Simulation summary

GGA-PBE run on TaNb2CO2 [Cm] finished: theoretical E_gap = 0.00 eV
GGA-PBEsol run on LaSn2Pb [P4/mmm] finished: theoretical E_gap = 0.00 eV
HSE06@PBE run on AlGaO3 [R32] finished: theoretical E_gap = 5.86 eV [experimental value: AlGaO3 (alloy, R-3c): band gap = 6.45 eV (film, XPS energy-loss onset)]
HSE06@PBE run on TaSbO5 [I4mm] finished: theoretical E_gap = 3.92 eV
GGA-PBEsol run on cesium copper trichloride [C2221], +1% biaxial strain parallel to (001) finished: theoretical E_gap = 0.38 eV [experimental value: CsCuCl3 (perovskite): optical gap = 2.2 eV (film, direct, UV-Vis Tauc plot)]
r2SCAN+rVV10 run on ordered Sn0.25Si0.75 [C2], lattice fixed to that of GeSi3 finished: theoretical E_gap = 0.00 eV
GGA-PBE run on SnSi2O6 [C2] (remark: doubtful) finished: theoretical E_gap = 3.28 eV
PBE0 run on RuAsP [Pmn21] finished: theoretical E_gap = 1.66 eV [experimental value: RuAsP (phase not stated): optical gap = 0.8 eV (298 K, approximate, sintered powder, diffuse reflectance)]
GGA-PBEsol run on PtAg [P-6m2], uniaxial [0001] strain of +1.5% finished: theoretical E_gap = 0.00 eV
RPBE run on MoP [I41md] finished: theoretical E_gap = 0.00 eV [experimental value: MoP (P-6m2): band gap = 0 eV (a metal, no gap)]
PBE0@PBE run on vacancy-ordered double perovskite cesium hexachlorostannate finished: theoretical E_gap = 4.81 eV [experimental value: optical gap = 4.89 eV (powder, diffuse reflectance)]
SCAN run on ordered Mg0.5Zn0.5Al2Te4 [F-43m] finished: theoretical E_gap = 0.90 eV